Computed values

| crystal | symmetry | case | observed | functional | remark | result |
|---|---|---|---|---|---|---|
| AuCuSn | I4/mmm | - | - | DFT (LDA) | - | formation energy -0.13 eV/atom |
| MoVSe4 | P-6m2, no. 187 | - | - | HSE06+D3(BJ) | - | volume 18.8 Å³/atom |
| Ni3Sn | P63/mmc, no. 194 | (0001) plane strained biaxially by +1.6% | unstrained Ni3Sn (P63/mmc): band gap = 0 eV (metallic, no gap) | DFT (PBEsol) | - | calculated band gap 0.00 eV |
| Pd7In | I4/mmm | - | - | AM05 | - | calculated band gap 0.00 eV |
| Ge2Sn4Se5Te | P3m1, no. 156 | (11-20) plane strained biaxially by -0.5% | - | N12 | - | calculated smallest direct gap 0.359 eV |
| LaIrPt | Imma | on the lattice of LaIrNi | - | hybrid DFT (HSE06) | - | calculated band gap 0.00 eV |
| Y3CuAl3Sn2 | P-62m | - | - | MS2 | - | volume 21.6 Å³/atom |
| MnP-type PdSi | Pnma | -3.6% uniaxial strain along [001], other dimensions held | - | DFT (PBEsol) | - | lowest optical phonon at the zone centre (negative if imaginary) 100.5 cm⁻¹ |
| SrCu2SiS3Se | P1, no. 1 | - | - | PET-MAD-S 1.6 (machine-learned potential) | - | lowest optical phonon at the zone centre (negative if imaginary) 31.05 cm⁻¹ |
| Pd3PtGe4 | Pm, no. 6 | - | - | DFT (r2SCAN) | - | volume 16.2 Å³/atom |
| ordered Bi2Te1.5S1.5 | Pmn21, no. 31 | shear strain of +1.5% between the [010] and [100] directions | - | r2SCAN+D3(BJ) | - | energy relative to the unstrained cell 0.035 meV/atom; shear stress 0.025 GPa |
| TiTaPtAl5 | P4/mmm, no. 123 | - | - | SevenNet-l3i5 (machine-learned potential) | without LO-TO splitting | highest zone-center phonon 321 cm-1 |